Formula & Symmetry & Case & Method & Remark & Result & experiment \\
\hline
A15 AuTa3 & No. 223 & - & OFR2 & - & DOS near EF (about ±0.2 eV) 1.458 states/eV per atom & - \\
AsKNa2O4 & No. 121 & - & MACE-MPA-0 (machine-learned potential) & - & bulk modulus B 40 GPa & - \\
PdRb2SSe & No. 8 & - & DFT (r2SCAN) & doubtful & me* 0.73 m_0 & - \\
Sr2Pt3AuGa4 & P-4m2 & +2% biaxial strain in the (001) plane & hybrid DFT (HSE06) & - & calculated band-gap energy 0.00 eV & - \\
karrooite (magnesium dititanate) & No. 63 & +1.6% biaxial strain in the (010) plane & DFT-PBEsol & - & elastic strain energy 4.825 meV atom⁻¹; ⟨σ∥⟩ (tension positive) 4.457 GPa & - \\
Al4Ir5W & No. 123 & - & hybrid DFT (HSE06) & - & calculated band-gap energy 0.00 eV & - \\
Mn3Ni & I4/mmm & - & PBEsol+DMFT & - & long-time d-shell moment in the paramagnet (maximum over sites) 1.075 Bohr magnetons; largest equal-time local magnetic moment of any d shell 2.323 Bohr magnetons; QP mass enhancement 2.208 & - \\
C4H4GaI3N2 & No. 2 & +0.8% biaxial strain in the (001) plane & r2SCAN+D3(BJ) & - & a-axis length 7.253 angstrom; b 9.440 angstrom; cell length c 9.422 angstrom; density 3.192 g/cc; avg. NN distance rNN 1.496 angstrom; minimum first-shell coordination distance d_min of H 1.082 angstrom & C4H4GaI3N2 (P-1): a = 7.149, b = 9.399, c = 9.517 Å (single crystal, 123 K, single-crystal X-ray diffraction, on the paper's own axes) \\
Mg2O8Sb2Sr & No. 147 & - & DFT (r2SCAN) & doubtful: two programs disagree under PBEsol & cell length c 8.033 angstrom; mean distance d_avg of the 4 nearest atoms from the Sb site 1.879 angstrom & - \\
Mn6SnZn & No. 6 & - & DFT-PBEsol & - & a-axis length 5.264 angstrom; b 4.185 angstrom; cell length c 5.303 angstrom; density 8.406 g/cc; avg. NN distance rNN 2.470 angstrom; β (conventional cell) 119.7 ° & - \\
Sr2IrBiO6 & P-1 & - & DFT-PBEsol & not the ground state & a-axis length 5.677 angstrom; b 5.778 angstrom; cell length c 5.897 angstrom; density 7.920 g/cc; avg. NN distance rNN 2.108 angstrom & - \\
AuNb8 & No. 139 & +2% biaxial strain in the (001) plane & PET-OMAD-S (machine-learned potential) & - & volume 17.8 A^3/atom & - \\